crystal  symmetry  system  measured  theory  remark  result
cubic CsRbPbCl6  #216  -  -  SevenNet-0 (machine-learned potential)  -  K0 8 GPa
InTe  -  sheet, on the lattice of InSe  -  HSE06@PBE  -  ionization potential (IP) 5.12 eV
CdZnGa4O8  F-43m  -  -  revPBE+D3(BJ)  -  computed smallest direct gap 2.201 eV
WTe2  Pnma  -  -  PET-MAD-S 1.6 (machine-learned potential)  doubtful: it includes the strain energy of another functional's geometry  energy relative to the 2H phase -39.38 meV atom⁻¹
rhombohedral ordered Mg0.5Zn0.5O  #160  -2.25% biaxial strain in the (10-10) plane  -  rigid-ion Morse (force field)  -  volume per atom 11.7 Å3/atom
orthorhombic K2Au3  #71  +3.6% biaxial strain in the (001) plane  -  r2SCAN  -  perpendicular strain ε⊥ along the (001) normal -2.533 %
triclinic ordered In0.2Ga0.6Al0.2N  #1  P1 order with 80% unlike pairs  -  PBE  -  volume per atom 12.3 Å3/atom
MgCd4Se2Te3  I-4m2  -  -  LDA  doubtful: it includes the strain energy of another functional's geometry  formation energy from the elements -0.55 eV atom⁻¹
tetragonal BaSnO2S  #123  -  -  PBEsol  -  formation energy from the elements -1.69 eV atom⁻¹
trigonal ordered CdSe0.5Te0.5  #156  -1.5% biaxial strain in the (0001) plane  -  PBE  without LO-TO splitting  highest phonon wavenumber at q = 0 (without LO–TO splitting) 167 cm-1
MoZr5N6  P-6m2  -  -  PET-OMAD-S (machine-learned potential)  -  volume per atom 11.4 Å3/atom
SnTe2  Fd-3m  -  -  PBE  -  density of states within about 0.4 eV of the Fermi energy 0.621 states/eV per atom
rhombohedral Ti3VWC5  #160  -  -  SCAN  -  density of states within about 0.2 eV of the Fermi energy 0.306 states/eV per atom
tetragonal molybdenum phosphide  #109  -  -  PET-OMAD-S (machine-learned potential)  doubtful: differences from other cells or methods may come from unequal k-meshes, smearings or other settings  isotropic shear modulus μ (Hill approximation) 89.91 GPa; VRH-averaged elastic modulus E 237.4 GPa; elastic stiffness c11 331.5 GPa; elastic stiffness c12 197.9 GPa; elastic stiffness c13 162.6 GPa; elastic stiffness c33 287.2 GPa
orthorhombic BaBiO2Cl  #63  -2% biaxial strain in the (001) plane  unstrained BaBiO2Cl (Cmcm): band gap = 3.71 eV (powder, UV-vis diffuse reflectance)  HSEsol  -  computed E_gap 4.39 eV
SnSi2Ge3  I-4m2  +1.2% shear strain between [100] and [001]  -  HSE06  -  computed smallest direct gap 0.772 eV
cubic cesium niobate  -  -  -  PBE  -  energy relative to the Amm2 phase 164.1 meV atom⁻¹
Ga2SeTe2  -  sheet, on the lattice of Sc2SeTe2  -  revPBE  -  density of states within about 0.2 eV of the Fermi energy 0.487 states/eV per atom
monoclinic ordered Cd0.25Zn0.75S  #6  -  Cd0.25Zn0.75S (alloy, P63mc): band gap = 3.2 eV (film, optical absorption)  revPBE+D3  -  computed smallest direct gap 2.120 eV
rhombohedral PbAl2SnO6  #155  -  -  r2SCAN  -  volume per atom 10.7 Å3/atom
orthorhombic ordered GeS0.5Se0.5  #31  -  GeS0.5Se0.5 (alloy, Pnma): band gap = 1.38 eV (polarised absorption and photoreflectance)  GW (G₀W₀@PBE)  -  computed E_gap 1.10 eV
rhombohedral PbBeS2  #166  -  -  AM05  -  density of states within about 0.2 eV of the Fermi energy 0.086 states/eV per atom
rhombohedral ordered AlAs0.6Sb0.4  #160  -  -  PBEsol  -  direction-averaged hole mass mh (harmonic mean) 0.211 m_e
ordered W0.5Mo0.5SSe  -  freestanding sheet, +0.8% uniaxial strain along a shortest lattice vector  -  r2SCAN  -  E_strain 0.657 meV atom⁻¹; uniaxial stress (tension positive) 0.986 N/m
MoSSe  -  freestanding sheet  -  PBE  doubtful  electron affinity 3.73 eV
trigonal CaMg2Sb2  #164  -  longitudinal speed of sound = 4.33 km/s (polycrystal), transverse speed of sound = 2.716 km/s (polycrystal)  r2SCAN  -  elastic stiffness c33 75.31 GPa; elastic stiffness c44 30.30 GPa; νH 0.225; polycrystalline longitudinal elastic wave velocity vl 4.633 km s⁻¹; isotropic aggregate VS 2.761 km s⁻¹; elastic-constant Debye temperature TD 297.8 K
Li2GeWO6  P4/m  -  -  WC  doubtful  direction-averaged hole mass mh (harmonic mean) 2.038 m_e
monoclinic Mo2NbCN2  #6  -3.6% biaxial strain in the (001) plane, other dimensions held  -  PET-MAD-S 1.6 (machine-learned potential)  -  E_strain 62.59 meV atom⁻¹; average in-plane stress (σxx + σyy)/2 (tensile > 0) -26.98 GPa
monoclinic GeSi5  #12  -  -  GFN1-xTB (tight binding)  -  volume per atom 22.4 Å3/atom
monoclinic AlVAs2I2  #8  -  -  LDA  -  magnetic moment per atom 0.10 μB/atom
FeIrNi2  Pmm2  at 3 GPa  -  CHGNet 0.3.0 (machine-learned potential)  -  volume per atom 11.6 Å3/atom
orthorhombic CoPd2Si6  #71  on the lattice of CoNi2Si6  -  LDA  -  computed E_gap 0.00 eV